## Al4 In1 P4 Sb1 (R3m)
PET-OMat-S (machine-learned potential) results
volume: 23.6 Å³/atom

## Hf1 O4 Si1 (P6₃mc)
DFT (PBEsol) results
volume: 23.0 Å³/atom
measured: Hf1 O4 Si1 (I41/amd): volume 10.73 Å³/atom (diffraction)

## I2 Sn1 (P3m1)
DFT-LDA results
volume: 38.2 Å³/atom

## B2 Rh1 (Pmmn)
r2SCAN meta-GGA results
volume: 9.2 Å³/atom

## Cd2 Mg1 Te4 Zn1 (I4̄)
PET-MAD-S 1.6 (machine-learned potential) results
volume: 33.0 Å³/atom

## TaNbBi2 (Pmm2), -2% biaxial strain in the (010) plane
PET-MAD-S 1.6 (machine-learned potential) results
volume: 22.5 Å³/atom

## Ge1 Ti1 W1 (P6̄2m)
r2SCAN meta-GGA results
volume: 15.7 Å³/atom

## NaBrF2 (P63/mmc)
BLYP results
volume: 19.9 Å³/atom